formula & symmetry & system & theory & remark & mean atomic volume [Å^3/atom] & measured \\
\hline
Al4SbAs2P & P-42m & - & GFN1-xTB (tight binding) & - & 22 & - \\
Zr3STe5 & P3m1 & biaxial ε∥ = -1%, (0001) plane & PBE+D3(BJ) & - & 27 & - \\
Ag2CsSbTe4 & I-42m & - & PBEsol & - & 36 & - \\
Pb2ZrNbO6 & P4mm & - & PBE & - & 14 & - \\
HfTa & R-3m & - & MACE-MPA-0 (machine-learned potential) & - & 20 & - \\
SbGaN2 & R3m & - & PBE & - & 17 & - \\
CuAgNaF4 & Pc & - & SevenNet-l3i5 (machine-learned potential) & - & 14 & - \\
CaH12O6Br2 & P321 & - & vdW-DF-cx & - & 10 & volume = 11.04 Å³/atom (diffraction) \\
Cu2FCl & P4/mmm & 2 GPa & PBEsol & - & 13 & - \\
In6N5Sb & Cm & - & PBE & - & 19 & - \\
B2 CoFe & Pm-3m & at 3 GPa & LDA & - & 10 & CoFe (Pm-3m) at ambient pressure: volume = 11.66 Å³/atom (diffraction) \\
ordered Hg0.8Zn0.2Se & R3m & biaxial ε∥ = -0.5%, (0001) plane & CHGNet 0.3.0 (machine-learned potential) & - & 29 & - \\
Bi2Pb2O5 & P21/c & - & MACE-MPA-0 (machine-learned potential) & - & 20 & - \\
NiPtSm2P2 & Pmc21 & - & PBE & - & 19 & - \\
β-Zr & - & 1 GPa & PET-OMat-S (machine-learned potential) & - & 22 & Zr (Im-3m) at ambient pressure: volume = 23.72 Å³/atom (diffraction) \\
Y6InBN8 & C2/m & - & LDA & - & 14 & - \\
NiPd2PtSi4 & Pm & biaxial ε∥ = +1%, (001) plane & PBE & - & 15 & - \\
Ni3CoSiGe3 & Pm & - & r²SCAN & - & 13 & - \\
Ga2InSc2Lu2N7 & Imm2 & - & r²SCAN & - & 12 & - \\
antifluorite Li2O & - & - & r2SCAN+D3(BJ) & - & 8 & volume = 8.18 Å³/atom (diffraction) \\
ordered HfBr1.5Cl1.5 & Cm & biaxial ε∥ = -2%, (001) plane & PBE+D3(BJ) & - & 25 & - \\
Ga3InSe3S & P3m1 & biaxial ε∥ = +2%, (0001) plane & PBE+D3(BJ) & - & 25 & - \\
Sr2Cu3O4Cl2 & I4/mmm & - & PW91 & doubtful & 18 & volume = 17.07 Å³/atom (diffraction) \\
Na2LiSbO4 & P-6m2 & -0.5% biaxial strain in the (0001) plane & MACE-MPA-0 (machine-learned potential) & - & 13 & - \\